Calculated properties

We ran HSE03 on rhombohedral In2SnS (R-3m) and found that its elastic constant C44 is 19.85 GPa. When orthorhombic Pt5Al3 (Cmmm) is calculated with optB86b-vdW (remark: doubtful: it includes the strain energy of another functional's geometry), the energy of formation is -0.9 eV/atom. In the lab, Pt5Al3 (Pbam) shows a formation enthalpy of -704 kJ/mol (quoted from the de Boer and Pretorius compilations). When trigonal SrMgIn2Zn2 (P-3m1) is calculated with AM05, the energy of formation is -0.2 eV/atom. We ran PBEsol+SOC on Zn2SiGePAs3 (P1) (remark: doubtful) and found that its mean electron mass is 0.16 m_e.